Calculated properties

Formula; Symmetry; System; Functional; Remark; Magnetic moment per atom [μB/atom]; experiment
Mn2SeO4F2; C2/c; -; r2SCAN meta-GGA; -; 0.00; -
calcium titanium manganese oxide Ca5TiMn4O15; Pmm2, orthorhombic; -; PBE+U; -; 0.48; -
MnRu2Al; I4/mmm; -2% biaxial strain in the (001) plane; DFT-LDA; -; 0.00; -
Fe3NiN; Pm-3m; at 3 GPa; DFT (PBEsol); -; 1.30; Fe3NiN (Pm-3m) at ambient pressure: saturation moment per atom = 1.43 μB (powder)
intermetallic LuCo3Ag2; P6/mmm, hexagonal; -; DFT (PBEsol); -; 0.68; -
calcium iron hafnium oxide CaFe2HfO6; R32, rhombohedral; under 6 GPa pressure; DFT (PBEsol); -; 0.20; -
intermetallic Co2Cu2InAl; P-6m2, hexagonal; -; DFT (PBEsol); -; 0.32; -
lanthanum manganese silicide LaMnSi2; Cmcm, orthorhombic; -; DFT-LDA; -; 0.41; saturation moment per atom = 0.45 μB (powder, 4.2 K, magnetisation extrapolated to infinite field)
Gd2Ta2O7Cl2; C2/m; -; PBE+U; -; 1.08; -
titanium tantalum vanadium sulfide Ti2TaVS8; Cmm2, orthorhombic; +1% isotropic strain within the (100) plane; DFT (PBEsol); -; 0.11; -
potassium manganese phosphide KMnP; P4/nmm, tetragonal; under 2 GPa pressure; DFT (PBE); not the ground state; 0.53; -
intermetallic MgVHg6; P-6m2, hexagonal; -; BLYP; -; 0.39; -
bismuth iron aluminum oxide Bi2FeAlO6; C2/m, monoclinic; -; SCAN; doubtful; 0.25; -
VAsCl; Amm2, orthorhombic; ε_biax = -4.5% in the (100) plane, all other strains zero; vdW-DF; doubtful: the cell may not be fully relaxed; 0.00; -
MnBi; P63/mmc; -; DFT (PBE); -; 1.81; net moment = 2.05 μB/atom (at 5 K, by magnetometry, on a single crystal)
iron rhodium germanide FeRhGe; P-62m, hexagonal; -; r2SCAN meta-GGA; -; 1.00; -
intermetallic GdY; R-3m, rhombohedral; lattice parameters set to LaY values; DFT (PBE); -; 3.67; -
sodium nickel rhodium fluoride NaNiRhF6; P4_2nm, tetragonal; -; r2SCAN meta-GGA; -; 0.22; -
iron vanadium oxide FeVO3; R3c, rhombohedral; +3% isotropic strain within the (0001) plane; DFT (PBEsol); doubtful; 0.60; unstrained FeVO3 (phase not stated): saturation moment per atom = 0.03 μB (4.2 K, at 11 kG, weak net moment, vibrating coil magnetometer)
HfMnO2S2; Cmmm, orthorhombic; under 16 GPa pressure; DFT (PBE); -; 0.49; -
intermetallic LuVIn; Fmm2, orthorhombic; -; SCAN; -; 0.00; -
intermetallic CoAg2Cu; P-6m2, hexagonal; -0.5% isotropic strain within the (0001) plane; WC; -; 0.45; -
intermetallic MnCo4Ni3; P-4m2, tetragonal; -1.5% isotropic strain within the (100) plane; DFT (PBEsol); -; 1.38; -
cubic perovskite potassium nickel trifluoride; Pm-3m, cubic; +3% isotropic strain within the (001) plane; HSE06 hybrid DFT; -; 0.00; -